CrFeNi2 in I4/mmm by r2SCAN → density 8.19 g/cm^3, E_coh per atom 4.37 eV atom⁻¹, total DOS at the Fermi energy 0.415 per eV per atom
cesium thallium gallium fluoride CsTl₂GaF₆ in P2₁/c by HSE06 → net magnetization 0.00 μB per atom
Ag4Zr2Si3O12 in R-3c by r2SCAN → V/N 13.3 Å³ per atom
gallium zirconium iodide Ga₂ZrI₆ in P-31m by rev-vdW-DF2 → ΔH_f -0.64 eV atom⁻¹
NaAlF4 in Cmcm by r2SCAN+rVV10 → calculated E_g (direct) 7.67 eV
rubidium potassium oxide RbKO in P-43m by r2SCAN, of the electrons alone, at long wavelengths → refractive index n 1.761, birefringence δ 0.000
RuB in I41md by r2SCAN → bulk modulus K 319 GPa; vs experiment: RuB (P-6m2): bulk modulus = 261 GPa (powder)
CsSbSe₂ in P2₁/c by mBJ → calculated TB-mBJ bandgap 1.73 eV
cesium copper chromium selenide CsCuCrSe₃ in Cmcm by PBE → largest site-resolved magnetic moment 2.71 μ_B, magnetization 0.18 T, Fermi-level spin polarization magnitude 65 %, FM stabilisation energy against the most favourable competing order 2 meV per magnetic atom
nickel beryllium hydride Ni₂BeH in P-4m2 by r2SCAN → density 6.83 g/cm^3, energy relative to competing phases 23 meV per atom, E_coh per atom 4.08 eV atom⁻¹, total DOS at the Fermi energy 0.32 per eV per atom
BrEuI in Pnma by PBE → largest site-resolved magnetic moment 6.90 μ_B, magnetization 0.82 T, FM stabilisation energy against the most favourable competing order 2 meV per magnetic atom
AsPSiSr in I2₁2₁2₁ by r2SCAN+rVV10 → ΔH_f -0.79 eV atom⁻¹